DFT results

1. Sn₄Cu₃Au [C2/m, #12], +0.8% (001) biaxial strain: DFT-r2SCAN volume 19.9 Å³ per atom
2. HfZrTa2O8 [Pmmm]: DFT-r2SCAN volume 12.3 Å³ per atom
3. HfNiBaO₄ [I4mm, #107]: DFT-PBEsol volume 12.9 Å³ per atom
4. δ-MoN [P6₃mc, #186], -0.75% (0001) biaxial strain: PET-OMat-S (machine-learned potential) volume 10.0 Å³ per atom [experiment: unstrained MoN (P63mc): volume 10.01 Å³/atom (diffraction)]
5. Na₂Se [P6₃/mmc, #194]: MACE-MPA-0 (machine-learned potential) volume 23.5 Å³ per atom [experiment: Na2Se (Fm-3m): volume 26.31 Å³/atom (diffraction)]
6. ordered Si₀.₅Sn₀.₅ [P-3m1, #164]: GFN1-xTB (tight binding) volume 26.4 Å³ per atom
7. ordered ZnS₀.₅Se₀.₂₅Te₀.₂₅ [P3m1, #156]: DFT-PBE volume 23.3 Å³ per atom
8. MoCrS₆ [P4/mmm, #123], at 4 GPa: vdW-DF-C09 volume 22.8 Å³ per atom
9. Pd₇Pt₇Li₂ [C2, #5]: DFT-PBEsol volume 14.3 Å³ per atom
10. MoPt2-type Ni₂Cr: PET-OMat-S (machine-learned potential) volume 10.9 Å³ per atom
11. Sn₂CuAuNi₄ [Amm2, #38], uniaxial strain ∥ [100]: -0.5%: SevenNet-l3i5 (machine-learned potential) volume 14.2 Å³ per atom
12. α-Ti: DFT-PBE volume 17.5 Å³ per atom [experiment: volume 17.64 Å³/atom (diffraction)]
13. Ti₃WO₈ [C222, #21], +3% (010) biaxial strain: DFT-PBEsol volume 11.8 Å³ per atom
14. GaAl₂In₃P₃As₃ [Cm, #8]: DFT-PBE volume 25.2 Å³ per atom
15. Hg5S4Se [I-4m2]: DFT (LDA) volume 25.5 Å³ per atom
16. Ag5CuSn2 [Pm], -1.2% uniaxial strain along [001]: DFT-PBE volume 18.6 Å³ per atom
17. TiIrO4 [P21/c], -1.5% uniaxial strain along [001]: DFT-PBEsol volume 10.5 Å³ per atom
18. Si₅C₃Ge₂ [R3m, #160], at 10 GPa: CHGNet 0.3.0 (machine-learned potential) (remark: doubtful: it relaxed to a cell whose proportions differ from the given one's by over 8%) volume 12.6 Å³ per atom
19. GaAl2P3 [C222], -3% biaxial strain in the (010) plane: PET-MAD-S 1.6+D3(BJ) (machine-learned potential) volume 19.5 Å³ per atom
20. Al₂Sc₅P₇ [C2/m, #12], -2% (010) biaxial strain: DFT-PBEsol volume 17.1 Å³ per atom
21. Ni₂PAsS₂ [P2₁, #4], +1% (001) biaxial strain: DFT-PBE volume 15.1 Å³ per atom
22. GaBAsSb [P3m1, #156]: DFT-PBEsol volume 19.4 Å³ per atom
23. tetradymite-type Sb₂SeTe₂: PBE+D3(BJ) volume 29.7 Å³ per atom [experiment: volume 30.32 Å³/atom (302 K, diffraction)]
24. NiCoSi₂ [Pmc2₁, #26], -0.8% (001) biaxial strain: DFT-PBEsol volume 11.5 Å³ per atom
25. hcp V [P63/mmc]: PET-MAD-S 1.6 (machine-learned potential) volume 13.7 Å³ per atom [experiment: V (Im-3m): volume 13.83 Å³/atom (diffraction)]
26. ordered Zn₀.₈Hg₀.₂S [I-4m2, #119]: Stillinger-Weber (force field) volume 20.8 Å³ per atom
27. ordered W₀.₅Mo₀.₅STe [P3m1, #156]: PBE+D3(BJ) volume 20.4 Å³ per atom
28. InTh₂ [I4/mcm, #140]: DFT-r2SCAN volume 30.8 Å³ per atom
29. ordered ScIn₀.₅Ga₀.₅Se₃ [R3, #146], +1% (0001) biaxial strain: DFT-PBEsol volume 23.8 Å³ per atom
30. ordered ZnSe₀.₄Te₀.₆ [R3m, #160], -3.6% (0001) biaxial strain: MACE-MPA-0 (machine-learned potential) volume 26.0 Å³ per atom
31. ordered WS₁.₇₅Se₀.₂₅ [Pm, #6], uniaxial strain ∥ [010]: -1%: GFN1-xTB (tight binding) volume 17.1 Å³ per atom
32. PbSe₂O₅ [P2₁/c, #14]: DFT-PBEsol volume 15.4 Å³ per atom [experiment: volume 15.58 Å³/atom (295 K, diffraction)]